Computed values

PBEsol run on CoCuAl2 (P4/mmm, tetragonal) finished: cell length c = 5.956 Å, crystal density = 6.034 g/cm^3, mean nearest-neighbour distance = 2.482 Å
PBE run on ordered ZnSe0.5Te0.5 (P3m1, trigonal), ε_biax = +2% in the (10-10) plane finished: cell length c = 7.053 Å, crystal density = 5.142 g/cm^3, mean nearest-neighbour distance = 2.554 Å, min. Te–1NN distance = 2.636 Å, maximum distance from Te to its first-shell neighbors = 2.716 Å, ε_⊥ (normal to the (10-10) plane) = -1.432 %
PBEsol run on Sc2GaAlO6 (P-6m2), -1.2% uniaxial strain along [11-20] finished: cell length c = 11.65 Å, crystal density = 4.427 g/cm^3, mean nearest-neighbour distance = 1.936 Å, min. Al–1NN distance = 1.861 Å, maximum distance from Al to its first-shell neighbors = 1.876 Å, mean strain normal to the load axis = 0.385 %
PBEsol run on BaSrHf2O6 (P4/mmm), +1% biaxial strain in the (100) plane finished: cell length c = 8.332 Å, crystal density = 7.896 g/cm^3, mean nearest-neighbour distance = 2.236 Å, min. Ba–1NN distance = 2.925 Å, maximum distance from Ba to its first-shell neighbors = 2.982 Å, ε_⊥ (normal to the (100) plane) = -0.441 %
PBEsol run on CuAlGeSe4 (I-4), +1% biaxial strain in the (100) plane finished: cell length c = 10.76 Å, crystal density = 4.953 g/cm^3, mean nearest-neighbour distance = 2.407 Å, min. Ge–1NN distance = 2.402 Å, maximum distance from Ge to its first-shell neighbors = 2.405 Å, ε_⊥ (normal to the (100) plane) = -0.994 % [lab value: unstrained CuAlGeSe4 (I-4): a = 5.565, c = 10.682 Å (295 K, powder X-ray diffraction); unstrained CuAlGeSe4 (tetragonal): density = 4.75 g/cm³]
PBE run on TiMo5 (P4/mmm, tetragonal), -2% uniaxial deformation along [100] finished: cell length c = 9.578 Å, crystal density = 9.318 g/cm^3, mean nearest-neighbour distance = 2.718 Å, min. Mo–1NN distance = 2.704 Å, maximum distance from Mo to its first-shell neighbors = 2.753 Å, mean strain normal to the load axis = 0.547 %
PBEsol run on ordered BaAgP0.5Sb0.5 (P-6m2, hexagonal) (remark: doubtful) finished: cell length c = 8.966 Å
PBEsol run on ordered Cd0.4Zn0.6S (R3m, rhombohedral), ε_biax = -1% in the (11-20) plane finished: cell length c = 48.05 Å, crystal density = 4.565 g/cm^3, mean nearest-neighbour distance = 2.347 Å, min. Zn–1NN distance = 2.303 Å, maximum distance from Zn to its first-shell neighbors = 2.364 Å, ε_⊥ (normal to the (11-20) plane) = 1.021 %
PBEsol run on CeRu2Si2 (I4/mmm, tetragonal), -1% uniaxial deformation along [100] finished: cell length c = 9.614 Å, crystal density = 8.011 g/cm^3, mean nearest-neighbour distance = 2.520 Å, min. Si–1NN distance = 2.363 Å, maximum distance from Si to its first-shell neighbors = 2.519 Å, mean strain normal to the load axis = 0.363 % [lab value: unstrained CeRu2Si2 (body-centred tetragonal ThCr2Si2 type, I4/mmm): a = 4.197, c = 9.797 Å (diffraction)]
PBE+D3(BJ) run on HgBr (I41/amd, tetragonal) finished: cell length c = 9.772 Å
PBE run on ordered Hf0.5Zr0.5GeO4 (I-4, tetragonal), ε_biax = +2% in the (100) plane finished: cell length c = 10.86 Å, crystal density = 6.883 g/cm^3, mean nearest-neighbour distance = 1.859 Å, min. O–1NN distance = 1.800 Å, maximum distance from O to its first-shell neighbors = 1.806 Å, ε_⊥ (normal to the (100) plane) = -1.480 %
PBE run on TbCoGa5 (P4/mmm, tetragonal), ε_biax = +3.6% in the (100) plane finished: cell length c = 7.045 Å, crystal density = 7.306 g/cm^3, mean nearest-neighbour distance = 2.653 Å, min. Co–1NN distance = 2.468 Å, maximum distance from Co to its first-shell neighbors = 2.560 Å, ε_⊥ (normal to the (100) plane) = -1.678 % [lab value: unstrained TbCoGa5 (HoCoGa5 type, P4/mmm): a = 4.217, c = 6.809 Å]
PBE run on ordered Mg0.5Zn0.5Se (P-4m2, tetragonal), ε_biax = -0.5% in the (100) plane finished: cell length c = 5.858 Å, crystal density = 4.098 g/cm^3, mean nearest-neighbour distance = 2.515 Å, min. Se–1NN distance = 2.494 Å, maximum distance from Se to its first-shell neighbors = 2.577 Å, ε_⊥ (normal to the (100) plane) = 0.417 %
r2SCAN run on WCoCuAl (P4mm, tetragonal), +2% uniaxial deformation along [100] finished: cell length c = 6.386 Å, crystal density = 10.88 g/cm^3, mean nearest-neighbour distance = 2.467 Å, min. Cu–1NN distance = 2.474 Å, maximum distance from Cu to its first-shell neighbors = 2.853 Å, mean strain normal to the load axis = -0.735 %
PBEsol run on Mo2Ni3P (P63/mmc, hexagonal), ε_biax = -1.5% in the (10-10) plane finished: cell length c = 7.206 Å, crystal density = 9.643 g/cm^3, mean nearest-neighbour distance = 2.383 Å, min. P–1NN distance = 2.256 Å, maximum distance from P to its first-shell neighbors = 2.272 Å, ε_⊥ (normal to the (10-10) plane) = 1.308 % [lab value: unstrained Mo2Ni3P (MgZn2 type, P63/mmc): a = 4.688, c = 7.601 Å (X-ray diffraction), density = 9.15 g/cm³ (X-ray density, X-ray diffraction)]
PBE+D3(BJ) run on moncheite (PtTe2), ε_biax = -2% in the (10-10) plane finished: cell length c = 4.999 Å, crystal density = 10.58 g/cm^3, mean nearest-neighbour distance = 2.689 Å, min. Te–1NN distance = 2.689 Å, maximum distance from Te to its first-shell neighbors = 2.709 Å, ε_⊥ (normal to the (10-10) plane) = 1.508 % [lab value: unstrained PtTe2 (CdI2 type (C6), P-3m1): a = 4.01, c = 5.2 Å; unstrained PtTe2 (moncheite, P-3m1): density = 10.16 g/cm³]
PBE run on Sr2TiRuO6 (P4/mmm, tetragonal), -1.5% uniaxial deformation along [100] finished: cell length c = 3.902 Å, crystal density = 5.732 g/cm^3, mean nearest-neighbour distance = 2.116 Å, min. O–1NN distance = 1.951 Å, maximum distance from O to its first-shell neighbors = 1.994 Å, mean strain normal to the load axis = 0.417 %
PBE run on ordered Sc0.5Ga0.5N (P4/mmm, tetragonal), ε_biax = +1% in the (100) plane finished: cell length c = 4.487 Å, crystal density = 5.412 g/cm^3, mean nearest-neighbour distance = 2.209 Å, min. N–1NN distance = 2.209 Å, maximum distance from N to its first-shell neighbors = 2.244 Å, ε_⊥ (normal to the (100) plane) = -0.448 %
PBEsol run on InAlS3 (P63/mmc), -0.5% uniaxial strain along [11-20] finished: cell length c = 15.22 Å, crystal density = 3.877 g/cm^3, mean nearest-neighbour distance = 2.414 Å, min. S–1NN distance = 2.270 Å, maximum distance from S to its first-shell neighbors = 2.654 Å, mean strain normal to the load axis = 0.188 %
PBE run on Lu3CuS3Te2 (P-62m, hexagonal), ε_biax = -3% in the (10-10) plane finished: cell length c = 4.172 Å, crystal density = 4.892 g/cm^3, mean nearest-neighbour distance = 2.469 Å, min. Te–1NN distance = 2.924 Å, maximum distance from Te to its first-shell neighbors = 2.950 Å, ε_⊥ (normal to the (10-10) plane) = 3.469 %
PBEsol run on PbSiAs2 (R3m, rhombohedral) (remark: doubtful) finished: cell length c = 18.86 Å
PBEsol run on Y2Sc3N5 (R-3m), -2.25% biaxial strain in the (10-10) plane finished: cell length c = 39.18 Å, crystal density = 5.294 g/cm^3, mean nearest-neighbour distance = 2.257 Å, min. N–1NN distance = 2.236 Å, maximum distance from N to its first-shell neighbors = 2.364 Å, ε_⊥ (normal to the (10-10) plane) = 1.217 %
PBEsol run on Li4CoZnIn2 (R3m, rhombohedral), ε_biax = +0.8% in the (10-10) plane finished: cell length c = 21.92 Å, crystal density = 5.155 g/cm^3, mean nearest-neighbour distance = 2.651 Å, min. In–1NN distance = 2.607 Å, maximum distance from In to its first-shell neighbors = 3.232 Å, ε_⊥ (normal to the (10-10) plane) = -0.469 %
PBE run on beta-quartz SiO2, ε_biax = -3% in the (10-10) plane finished: cell length c = 5.420 Å, crystal density = 2.446 g/cm^3, mean nearest-neighbour distance = 1.611 Å, min. O–1NN distance = 1.606 Å, maximum distance from O to its first-shell neighbors = 1.616 Å, ε_⊥ (normal to the (10-10) plane) = 3.028 % [lab value: unstrained SiO2 (high quartz (hexagonal, called α in source), P6222): density = 2.533 g/cm³ (high-temperature form); unstrained SiO2 (β-quartz, P6222): a = 4.999, c = 5.459 Å]